{"compound": "rutile SnO2", "space_group": "P42/mnm", "method": "SCAN", "cell length a [Å]": 4.756, "lattice parameter c [Å]": 3.198, "expt.": "a = 4.737, c = 3.185 Å (tetragonal)"}
{"compound": "CrBr3", "space_group": "R-3", "method": "r2SCAN0", "cell length a [Å]": 6.371, "lattice parameter c [Å]": 19.252, "expt.": "a = 6.26, c = 18.2 Å (hexagonal cell)"}
{"compound": "monoclinic LiN₃ (lithium azide)", "space_group": "C2/m, #12", "method": "DFT-LDA", "bulk modulus [GPa]": 49, "expt.": "bulk modulus 19.1 GPa (equation of state)"}
{"compound": "orthorhombic Cs₂MgGe₃Se₈", "space_group": "P2₁2₁2₁, #19", "method": "RPBE", "remark": "it relaxed far from the starting structure", "calculated minimum vertical gap between the valence and conduction bands [eV]": 1.65, "expt.": "band gap 2.04 eV (orthorhombic)"}